## B2C2Cd3Ge3 (P-6m2, hexagonal)
PET-OMat-S (machine-learned potential) results
remark: without LO-TO splitting
maximum zone-center phonon frequency (no LO-TO splitting): 637 cm-1

## SnReSe4 (tin rhenium selenide) (P-6m2, hexagonal), +1.2% [11-20]/[1-100] shear strain
rev-vdW-DF2 results
avg. NN distance rNN: 2.646 Å
distance from rhenium to the closest atom in its first coordination shell: 2.563 Å
maximum distance from Re to its first-shell neighbors: 2.570 Å

## Zr8N5 (P-4m2)
PET-OMat-S (machine-learned potential) results
remark: without LO-TO splitting
maximum zone-center phonon frequency (no LO-TO splitting): 528 cm-1

## K2PdH4 (potassium palladium hydride) (I4/mmm, tetragonal)
r²SCAN results
computed smallest valence-to-conduction band gap at the same k-point: 3.026 eV

## corundum-type Ga2O3, -0.75% strain applied along the [1-100] axis
LDA results
strain energy Es: 0.489 meV per atom
uniaxial tensile stress (negative in compression): -2.215 GPa

## MgZnF4 (magnesium zinc fluoride) (Cmmm, orthorhombic)
HSE06@PBE results
computed Eg: 7.29 eV

## cubic BaTiO3 (Pm-3m), started as Pmmm
GW (G0W0@LDA) results
computed Eg: 3.09 eV
measured: band gap = 3.41 eV (thermal gap from high-temperature equilibrium conductivity (above 600 C), conductivity minimum vs PO2)

## Pb4Se4SnTe (R3m, rhombohedral), -2.25% isotropic strain within the (0001) plane
LDA results
strain energy Es: 7.112 meV per atom
⟨σ∥⟩ (tension positive): -1.811 GPa

## BrCs2F6S (Fm-3m, cubic)
r²SCAN results
E_form: -1.98 eV/atom

## As5Ga8In2Sb5 (Cm, monoclinic), +1% isotropic strain within the (001) plane
PBEsol results
V/N: 27.0 Å³ per atom

## CsBr (P63/mmc)
r²SCAN results
computed smallest valence-to-conduction band gap at the same k-point: 4.674 eV
measured: CsBr (Pm-3m): band gap = 7.3 eV

## PbZrO3 (lead zirconium oxide) (Amm2, orthorhombic)
PBE results
V/N: 15.0 Å³ per atom
measured: volume = 14.36 Å³/atom (diffraction)

## Fe-Co-Pt-Ni compound FeCoPtNi (Pmmm, orthorhombic), +2.4% isotropic strain within the (010) plane
PW91 results
N(E) within ~0.2 eV of EF: 0.758 states/eV per atom
avg. Fermi velocity vF: 3.518 10⁵ m/s
spin polarisation in the vicinity of the Fermi level: -54.00 %
highest spin moment of any atom: 2.958 Bohr magnetons
strain energy Es: 9.277 meV per atom
⟨σ∥⟩ (tension positive): 4.726 GPa

## BiCuIP (R3m, rhombohedral)
PET-OMat-S (machine-learned potential) results
lowest optical phonon frequency at Γ (imaginary shown as negative): 47.60 cm-1

## tetragonal YOCl (P4/nmm), +1.5% biaxial strain in the (001) plane
GW (G0W0@PBEsol) results
computed smallest valence-to-conduction band gap at the same k-point: 6.813 eV

## Mg-V-Mn compound Mg6VMn6 (C222, orthorhombic)
PBE results
net magnetization: 0.21 Bohr magnetons per atom

## Gd-Ni-Pb compound Gd3Ni6Pb2 (Im-3m, cubic)
PBE+U results
V/N: 18.2 Å³ per atom

## HfSe4Si4Zr3 (I4mm, tetragonal)
SCAN results
remark: doubtful: it includes the strain energy of another functional's geometry
E_form: -1.14 eV/atom

## CdCl2 (cadmium chloride) (R-3m, rhombohedral), -0.75% isotropic strain within the (0001) plane
LDA results
V/N: 23.3 Å³ per atom
measured: unstrained CdCl2 (R-3m): volume = 24.94 Å³/atom (diffraction)

## Sc3In2GaN6 (scandium indium gallium nitride) (C2/m, monoclinic)
GLLB-SC results
computed Eg: 1.53 eV

## BiSbSnTe4, isolated sheet
PBEsol+SOC results
electron affinity: 4.76 eV

## InAlP2 (indium aluminum phosphide) (R3m, rhombohedral), (0001) in-plane biaxial strain of +2%, no out-of-plane cell relaxation
PET-OMat-S (machine-learned potential) results
strain energy Es: 9.521 meV per atom
⟨σ∥⟩ (tension positive): 3.090 GPa

## Au2HgSn (P-6m2)
PBE results
remark: doubtful: it includes the strain energy of another functional's geometry
E_form: -0.04 eV/atom

## Re-Co-Pt compound Re3Co3Pt2 (P-6m2, hexagonal)
revTPSS results
remark: doubtful: it includes the strain energy of another functional's geometry
E_form: 0.00 eV/atom